DFT results

r2SCAN meta-GGA gives hexagonal ordered Ba$_{0.5}$Sr$_{0.5}$MnO$_3$ (P$\bar{6}$m2) ([1$\bar{1}$00] axis strained uniaxially by -2.4%) (remark: not the ground state) a largest spin moment on one atom of 2.803 μB, an energy relative to the unstrained cell of 3.842 meV/atom and a uniaxial stress, positive in tension of -3.666 GPa.

Experimentally, unstrained NiCl2 (CdCl2 type, R-3m) has an ordered moment of 2.11 μB (for Ni). LDA (VWN) gives CdCl2-type nickel(II) chloride ((0001) biaxial strain, ε$_∥$ = +2%, ε$_⊥$ = 0) a largest spin moment on one atom of 1.421 μB.

Experiment gives unstrained MnLi2O3 (C2/m) an ordered moment of 2.345 μB (for Mn, 6 K, neutron powder diffraction). LAK predicts that monoclinic MnLi$_2$O$_3$ ([100] axis strained uniaxially by +1.5%) (remark: not the ground state) has a largest spin moment on one atom of 2.888 μB.

PBE+U gives tetragonal rubidium nickel zinc oxide Rb$_2$Ni$_4$Zn$_2$O$_7$ (P4$_2$/mnm) a largest spin moment on one atom of 1.760 μB.

PBE+U predicts that rhombohedral lithium rhodium cobalt oxide LiRh$_3$Co$_2$O$_8$ (R3m) has a largest spin moment on one atom of 2.640 μB.

r2SCAN meta-GGA predicts that K2CoAlF7 (Imma) has a largest spin moment on one atom of 2.780 μB.

PBE+U predicts that trigonal rubidium nickel rhenium oxide RbNiRe$_2$O$_8$ (P$\bar{3}$) has a largest spin moment on one atom of 1.720 μB.

DFT (PBEsol) gives monoclinic scandium bismuth iron oxide Sc$_2$BiFeO$_6$ (Cm) (-2% (001) biaxial strain) a largest spin moment on one atom of 3.834 μB, an energy relative to the unstrained cell of 3.540 meV/atom and a mean in-plane stress, positive in tension of -1.465 GPa.

DFT (PBE) gives L12 TiCo3 (Pm-3m) (at 8 GPa) (remark: doubtful) a largest spin moment on one atom of 0.000 μB.

HSE06 hybrid DFT gives tetragonal strontium ruthenium niobium oxide Sr$_2$RuNbO$_6$ (I4/m) a largest spin moment on one atom of 0.623 μB.

r2SCAN meta-GGA gives triclinic sodium manganese oxide Na$_2$Mn$_5$O$_{10}$ (P$\bar{1}$) a largest spin moment on one atom of 3.750 μB.

DFT (PBE) gives tetragonal copper indium vanadium oxide CuInV$_2$O$_6$ (P4/mmm) (remark: doubtful) a largest spin moment on one atom of 0.473 μB.

r2SCAN meta-GGA predicts that orthorhombic barium manganese fluoride Ba$_2$MnF$_6$ (Cmce) has a largest spin moment on one atom of 4.600 μB.

r2SCAN meta-GGA predicts that cubic rubidium lithium molybdenum fluoride Rb$_2$LiMoF$_6$ (Fm$\bar{3}$m) has a largest spin moment on one atom of 2.497 μB.

DFT (PBEsol) gives Cs2CoO2 (I4/mmm) a largest spin moment on one atom of 2.264 μB.

DFT (PBE) predicts that orthorhombic yttrium nickel tin germanide Y$_3$Ni$_4$Sn$_2$Ge$_2$ (Immm) has a largest spin moment on one atom of 0.000 μB.